Simulation summary

Task: estimate the PBEsol result for Rb2PbF2Cl2 (I4/mmm).
Answer: atomic volume 27.4 A^3/atom

Q: What does PBEsol+SOC give for Mn2CoGa (F-43m) (under biaxial strain of +2.4% in the (111) plane)?
A: The net magnetization is 1.88 μB/atom.
In experiments on unstrained Mn2CoGa (F-43m), the saturation moment per atom is 0.525 μB (5 K, magnetometry).

Q: What does vdW-DF-cx give for CaAgAs (F-43m)?
A: The atomic volume is 22.8 A^3/atom.
When CaAgAs (P-62m) is measured, the volume is 21.32 Å³/atom (diffraction).

Task: estimate the r²SCAN result for ordered CdS0.6Te0.4 (C2) (remark: doubtful).
Answer: direction-averaged optical dielectric constant 6.441 and isotropically averaged refractive index n(λ → ∞) 2.538